Simulation summary

crystal & symmetry & system & theory & remark & result & measured \\
\hline
Sr2Mg2SiSn & P21/m & on the lattice of Sr2Mg2SiGe & r2SCAN & - & mean nearest-neighbour distance 2.951 Å; average of the 4 shortest interatomic distances from the Sn site 2.888 Å & - \\
PbRaCl₆ & R3̄, rhombohedral & - & M05 & - & computed Eg (direct) 3.802 eV & - \\
Fe₂Lu₂O₃Se₂ & I4/mmm, tetragonal & - & PBEsol & - & formation enthalpy -1.89 eV atom⁻¹ & - \\
Mg₂Eu & P6/mmm, hexagonal & - & PBEsol & - & V/N 27.2 Å³ per atom & Mg2Eu (P63/mmc): volume 30.40 Å³/atom (diffraction) \\
AlCo & R3̄m, rhombohedral & - & PBEsol & - & mass density 5.971 g/cm³; mean nearest-neighbour distance 2.465 Å; lattice parameter a 2.682 Å; c 11.50 Å; shortest interatomic distance involving Co 2.465 Å & AlCo (cubic, Pm-3m): density 6.04 g/cm³ (theoretical density) \\
Fe₃C & R3̄c, rhombohedral & spins parallel & LDA & - & V/N 9.3 Å³ per atom & Fe3C (Pnma): volume 9.66 Å³/atom (40 K, diffraction) \\
C₃H₆N₈ & P1̄, triclinic & - & r2SCAN+D3(BJ)-ATM & - & computed Eg (direct) 4.376 eV & - \\
C₁₀H₈P₃O₆V & C2, monoclinic & - & r2SCAN+D3(BJ) & - & V/N 11.6 Å³ per atom & - \\
Ag₄CaBa₃Se₂Te₂F₄ & I4mm, tetragonal & +1.6% biaxial strain in the (001) plane & HSE06 & - & computed Eg (direct) 1.923 eV; strain energy Es 1.945 meV per atom; average in-plane stress (tensile positive) 0.936 GPa & - \\
GaIn₅P₄Sb₂ & Pmm2, orthorhombic & - & MACE-MPA-0 (machine-learned potential) & - & V/N 28.5 Å³ per atom & - \\
Nb₂O₅ & P1̄, triclinic & at 12 GPa & HSE06+D3 & - & computed Eg (direct) 3.744 eV; mh* (harmonic average over directions) 1.025 mₑ & Nb2O5 (orthorhombic, Pbam) at ambient pressure: band gap 3.5 eV \\
Ga₄InP₂As₃ & Imm2, orthorhombic & - & HSE06 & - & lattice parameter a 4.001 Å; lattice parameter b 20.09 Å; c 5.659 Å; mass density 4.966 g/cm³; mean nearest-neighbour distance 2.420 Å; minimum distance from As to its nearest neighbors 2.447 Å & - \\
Ni2Co3Ru5 & Amm2 & Amm2 order with 30% unlike pairs & PBEsol & - & mass density 11.10 g/cm³; mean nearest-neighbour distance 2.513 Å; lattice parameter a 3.670 Å; lattice parameter b 3.671 Å; c 17.75 Å & - \\
Al₄GaP₄As & I4̄, tetragonal & - & PBEsol & - & K0 83 GPa & - \\
K2NiF4-type ZrBa₂O₄ & - & +3% shear strain between [001] and [100] & PBEsol & doubtful & electron effective mass m* 0.53 mₑ & - \\
V₂Sr₃O₈ & C2, monoclinic & -1.6% biaxial strain in the (001) plane & PBEsol & - & longest V bond length in the first coordination shell 1.711 Å; εzz (z normal to the (001) plane) 1.080 % & - \\
Pb₄RhIr & P4/mmm, tetragonal & - & SCAN & - & electronic density of states near the Fermi level (within about 0.2 eV) 0.405 states/eV per atom & - \\
Cu₂LiSc₂ & I4/mmm, tetragonal & - & MACE-MPA-0 (machine-learned potential) & - & V/N 17.8 Å³ per atom & - \\
MnCo₃Fe₄ & Pmmm, orthorhombic & - & PBEsol & doubtful & longitudinal acoustic velocity (polycrystalline average) 6.488 km/s; polycrystalline transverse sound velocity 3.890 km/s; Debye temperature from elastic constants 588.8 K & - \\
SbNiF₆ & R3̄, rhombohedral & at 4.5 GPa & BLYP+SOC & - & net magnetic moment μ 0.15 μ_B/atom & - \\
Pb₂AgLiS₃ & Cm, monoclinic & - & r2SCAN & - & static dielectric constant 68.2 & - \\
Zn₃Au₅ & P4/mmm, tetragonal & - & optB88-vdW & - & computed bandgap energy 0.00 eV & - \\
Li₂SiWO₆ & R3, rhombohedral & - & HSE06 & - & mass density 5.503 g/cm³; mean nearest-neighbour distance 1.845 Å; lattice parameter a 4.887 Å; c 14.09 Å; average of the 6 shortest interatomic distances from the W site 1.912 Å & - \\
AlIr₆Zn₅ & Immm, orthorhombic & - & HSE06 & - & electronic density of states near the Fermi level (within about 0.4 eV) 0.370 states/eV per atom & - \\